First-principles data

| Crystal | Symmetry | System | Method | Remark | Result | experiment |
|---|---|---|---|---|---|---|
| CdHg3S3Se | R3m | - | DFT-HSE06 | - | calculated bandgap 0.33 eV | - |
| Cd3ZnSe4 | Amm2 | +1.2% shear strain between [010] and [100] | DFT-HSE06 | - | calculated lowest direct bandgap 1.557 eV; total energy per atom referenced to zero strain 0.137 meV/atom; shear stress σ_s 0.134 GPa | - |
| Y2O2Se (yttrium oxyselenide) | P-3m1, trigonal | - | AM05 | - | calculated bandgap 2.09 eV | - |
| Zr2HgI2Br2 | C2/m | - | DFT-PBEsol | - | bulk modulus 15 GPa | - |
| CdHfSb | P4/nmm, tetragonal | with the lattice vectors of ZnHfSb | DFT-r2SCAN | without LO-TO splitting | highest phonon wavenumber at q = 0 (without LO–TO splitting) 208 cm^-1 | - |
| chalcopyrite copper gallium selenide | - | uniaxial [100] strain of -1.6% | DFT-r2SCAN | - | volume per atom 21.7 Å3/atom | unstrained CuGaSe2 (I-42d): volume = 21.76 Å³/atom (293 K, diffraction) |
| L10 AuCu | P4/mmm | - | revTPSS | - | density of states N(E) averaged over approximately E_F ± 0.2 eV 0.277 states/eV per atom | - |
| Sn4SiGe5 | R3m, rhombohedral | P = 0.5 GPa | GFN1-xTB (tight binding) | - | volume per atom 27.4 Å3/atom | - |